{"compound": "ilmenite-type NaNbO3", "space_group": "R-3", "system": "+2% biaxial strain in the (0001) plane", "method": "vdW-DF2", "volume [Å³/atom]": 13.9, "measured": "unstrained NaNbO3 (R-3): volume = 12.83 Å³/atom (diffraction)"}
{"compound": "Ca4La4IrRu", "space_group": "I4/mmm, No. 139", "system": "+0.5% equibiaxial strain in (001)", "method": "r²SCAN", "volume [Å³/atom]": 36.8}
{"compound": "MoPd2", "space_group": "I4/mmm, No. 139", "method": "TM", "volume [Å³/atom]": 15.0}
{"compound": "ordered Sn0.1Ge0.2Si0.7", "space_group": "R3m, No. 160", "method": "GGA-PBEsol", "volume [Å³/atom]": 21.8}
{"compound": "CuGeBi", "space_group": "P3m1, No. 156", "method": "PET-OMat-S (machine-learned potential)", "volume [Å³/atom]": 21.8}
{"compound": "Zr3ZnAl2", "space_group": "P4/mmm, No. 123", "method": "HSE", "volume [Å³/atom]": 18.9}
{"compound": "HfRhPtZn", "space_group": "I-4m2, No. 119", "method": "MACE-MPA-0 (machine-learned potential)", "volume [Å³/atom]": 15.8}
{"compound": "Be3Zn3TeSe5", "space_group": "Cm, No. 8", "method": "MACE-MPA-0 (machine-learned potential)", "volume [Å³/atom]": 21.5}
{"compound": "KMg4Sb3", "space_group": "P4/mmm", "method": "PET-MAD-S 1.6+D3(BJ) (machine-learned potential)", "volume [Å³/atom]": 29.4}
{"compound": "Ti2WPt", "space_group": "Fm-3m, No. 225", "method": "LDA", "volume [Å³/atom]": 14.7}
{"compound": "TiWCu", "space_group": "P4/nmm, No. 129", "method": "BEEF-vdW", "volume [Å³/atom]": 15.0}
{"compound": "Sr2ZnO2ClBr", "space_group": "I4mm, No. 107", "method": "MACE-MPA-0 (machine-learned potential)", "volume [Å³/atom]": 19.9}
{"compound": "LaIn2BiTe4", "space_group": "P2/m", "system": "+2.4% biaxial strain in the (001) plane", "method": "BEEF-vdW", "volume [Å³/atom]": 38.7}
{"compound": "CoRuPd4Al6", "space_group": "I4/mmm, No. 139", "method": "BEEF-vdW", "volume [Å³/atom]": 14.0}
{"compound": "K2PdH2", "space_group": "I4/mmm, No. 139", "method": "optB86b-vdW", "volume [Å³/atom]": 20.2}
{"compound": "MgZn2WN4", "space_group": "I-42m, No. 121", "method": "r²SCAN", "volume [Å³/atom]": 12.4}
{"compound": "BiSb3Se4Te2", "space_group": "Pm, No. 6", "method": "rev-vdW-DF2", "volume [Å³/atom]": 30.2}
{"compound": "BeCN2", "space_group": "I-42d, No. 122", "system": "pressure: 3 GPa", "method": "PET-OMat-S (machine-learned potential)", "volume [Å³/atom]": 9.3}
{"compound": "SrPd2Pt2Ag", "space_group": "Imm2, No. 44", "method": "HSE", "volume [Å³/atom]": 18.5}
{"compound": "rock-salt gallium monotelluride", "system": "+2.25% equibiaxial strain in (001)", "method": "optB88-vdW", "volume [Å³/atom]": 26.9, "measured": "unstrained GaTe (C2/m): volume = 29.94 Å³/atom (diffraction)"}
{"compound": "Ta2IrAl3", "space_group": "P63/mmc", "method": "HSEsol+SOC", "volume [Å³/atom]": 14.9}
{"compound": "Co2Al2PbSi", "space_group": "Imma, No. 74", "method": "GAM", "volume [Å³/atom]": 15.2}
{"compound": "HfSe2Cl2", "space_group": "P-1, No. 2", "method": "r2SCAN+D3(BJ)", "volume [Å³/atom]": 25.2}
{"compound": "Ca2Pb3O8", "space_group": "C2/m, No. 12", "system": "pressure: 10 GPa", "method": "GGA-PBEsol", "volume [Å³/atom]": 13.9}
{"compound": "ordered Ga0.5Al0.5As0.75Sb0.25", "space_group": "Cmm2, No. 35", "method": "HSE", "volume [Å³/atom]": 24.4}
{"compound": "MgHgS2", "space_group": "P3m1", "system": "+2.25% uniaxial strain along [1-100]", "method": "HSE", "volume [Å³/atom]": 24.5}
{"compound": "Y3PdAg2", "space_group": "P4/mmm, No. 123", "method": "r2SCAN+SOC", "volume [Å³/atom]": 23.0}
{"compound": "ordered Mg0.5Zn0.5S0.75Te0.25", "space_group": "R3m, No. 160", "method": "r²SCAN", "volume [Å³/atom]": 23.4}
{"compound": "ordered In0.25Al0.75P", "space_group": "Amm2, No. 38", "system": "pressure: 1.5 GPa", "method": "LDA", "volume [Å³/atom]": 20.8}
{"compound": "HfSeH2", "space_group": "Pmn21, No. 31", "system": "+2% uniaxial deformation along [100]", "method": "PET-OMAD-S (machine-learned potential)", "volume [Å³/atom]": 11.6}
{"compound": "SrGaB2O6", "space_group": "R-3, No. 148", "method": "GGA-PBEsol", "volume [Å³/atom]": 11.3}
{"compound": "Co2PtPdSi2", "space_group": "P4mm, No. 99", "method": "GGA-PBEsol", "volume [Å³/atom]": 12.4}